Benchmark for CsCrAs2O7 (P21/c)

### Volume
| source | value | notes |
|---|---|---|
| r2SCAN+U | 15.24 Å³/atom | calculated |
| lab | 15.05 Å³/atom | 293 K, diffraction |